NaAlSe2 (Fdd2) by r2SCAN+rVV10 → atomic volume 24.9 Å³/atom; vs lab value: NaAlSe2 (C2/c): volume 24.88 Å³/atom (diffraction)
MgGaGeN$_3$ (P2$_1$) by HSE06 → atomic volume 11.6 Å³/atom
Sc$_2$CI$_2$ (R-3m) by r2SCAN+rVV10 → atomic volume 23.1 Å³/atom
CoSc(BO$_3$)$_2$ (P2$_1$/c) by r2SCAN+rVV10 → atomic volume 8.8 Å³/atom
Pb$_2$GaNbO$_6$ (C2), spin polarization neglected by r²SCAN → atomic volume 12.8 Å³/atom
Na4TiS4 (I-42m) by HSE06 → atomic volume 27.9 Å³/atom
Zn3Ga (Pm-3m) by PBEsol → atomic volume 14.9 Å³/atom
Hf$_2$Ta$_2$Cu$_3$ (P6/mmm) by r²SCAN → atomic volume 16.1 Å³/atom
Ni2BeGa (Fm-3m) by r²SCAN → atomic volume 10.5 Å³/atom
SrPtN (P42/mmc) by r²SCAN → atomic volume 18.8 Å³/atom
tungsten thiotetrabromide (WSBr$_4$) (I4) by r2SCAN+D4 → atomic volume 31.5 Å³/atom; vs lab value: WSBr4 (P21/c): volume 29.21 Å³/atom (diffraction)
Lu$_2$TaAlC$_2$ (P6$_3$/mmc) by r²SCAN → atomic volume 16.0 Å³/atom
Nb$_3$Mo$_3$Al$_2$ (R32) by r2SCAN+rVV10 → atomic volume 16.1 Å³/atom
Zr$_2$BN (R-3m) by r2SCAN+rVV10 → atomic volume 12.9 Å³/atom
LaMgSn$_2$ (P4/mmm) by r²SCAN → atomic volume 27.0 Å³/atom
Na$_3$PO$_3$S (R3c) by r2SCAN+rVV10 → atomic volume 14.6 Å³/atom
ScRhGe$_2$ (Pbam) by r²SCAN → atomic volume 16.4 Å³/atom
Sb2Te3 (P-3m1) by r2SCAN+rVV10 → atomic volume 33.4 Å³/atom; vs lab value: Sb2Te3 (R-3m): volume 31.97 Å³/atom (302 K, diffraction)
silver telluride (Ag$_2$Te) (Pnma) by r²SCAN → atomic volume 24.4 Å³/atom; vs lab value: Ag2Te (P21/c): volume 22.61 Å³/atom (diffraction)
ZrBrCl$_2$ (Cmcm) by r2SCAN+D4 → atomic volume 28.9 Å³/atom
ZnBe2N2 (I4/mmm) by r²SCAN → atomic volume 10.1 Å³/atom
Ruddlesden-Popper Ba$_2$ZrO$_4$ (I4/mmm) by r²SCAN → atomic volume 16.9 Å³/atom; vs lab value: volume 17.16 Å³/atom (diffraction)
KCrSe$_2$ (R-3m) by r²SCAN → atomic volume 23.5 Å³/atom
KNb$_3$O$_7$ (Pmmm) by PBEsol → atomic volume 12.1 Å³/atom